First-principles data

WZ GaAs, +3.6% strain applied along the [0001] axis by MACE-MPA-0 (machine-learned potential) -> lowest optical phonon frequency at Γ (imaginary shown as negative) 61.05 1/cm
SnS2, two-dimensional structure, uniaxially strained by +1% along a shortest lattice vector by PBEsol0 -> calculated smallest direct gap 3.376 eV
LaScO3 [C2/m], fixed LaLuO3 cell by PBE -> calculated energy gap 3.67 eV; vs experiment: unstrained LaScO3 (Pnma): band gap 6.0 eV (onset of optical conductivity)
Hf2GeSiO8 [Cmm2], under +1.8% shear between [001] and [100] by PBEsol -> m_h* (harmonic average over directions) 2.029 m_e, E(ε) − E(0) 1.233 meV/atom, τ_shear 2.108 GPa
CdP2 [I4122] by r²SCAN -> m.p. 1074 K; vs experiment: CdP2 (β, tetragonal): melting point 1057 K
TaSTe [R3m], fixed MoSTe cell by PBE+D3(BJ) -> near-Fermi-level density of states (DOS, window half-width ≈ 0.2 eV) 1.283 states/eV per atom, average Fermi velocity 1.930 10⁵ m/s
WMoAl4 [F222] by LDA -> near-Fermi-level density of states (DOS, window half-width ≈ 0.2 eV) 0.459 states/eV per atom
Ge3Si [P-6m2], +1% strain applied along the [0001] axis by PBE -> volume 23.2 Å^3/atom